## trigonal MgHg₂S₃ (P3m1)
HSE06@PBE results
calculated E_g: 1.2 eV

## rhombohedral PbSnAs₂ (R3m), under 1 GPa
PBE+D3(BJ) results
length of lattice vector a: 4.136 Å
lattice parameter c: 26.35 Å
ρ: 6.072 g/cm^3
mean nearest-neighbour distance: 2.653 Å
shortest bond length from Pb to its first coordination sphere: 2.773 Å
longest Pb–neighbour distance in the first coordination sphere: 2.773 Å

## tetragonal Ca₂AlTaO₆ (P4/mmm)
r2SCAN meta-GGA results
calculated E_g: 2.0 eV

## trigonal Co₄Cu₃Al₇ (P3m1), +0.8% strain applied along the [112̄0] axis
EAM (force field) results
remark: doubtful: it relaxed to a cell whose proportions differ from the given one's by over 8%
total energy per atom referenced to zero strain: 0.236 meV atom⁻¹
uniaxial stress (tension positive): 0.672 GPa

## cubic Cs₂KInI₆ (Fm3̄m), +1.2% equibiaxial strain in (001)
DFT (PBEsol) results
total energy per atom referenced to zero strain: 1.093 meV atom⁻¹
average in-plane stress (tensile positive): 0.339 GPa

## orthorhombic HfVO₄ (Cmmm), under 8 GPa
DFT (PBEsol) results
longest Hf–neighbour distance in the first coordination sphere: 2.052 Å
ΔV/V: -3.161 %

## MoP (P-6m2)
optB88-vdW results
average volume per atom: 15 Å3/atom
experiment: volume = 14.35 Å³/atom (diffraction)

## tetragonal TiVO₄ (I4̄m2), -0.5% strain applied along the [001] axis
DFT (PBE) results
average volume per atom: 11 Å3/atom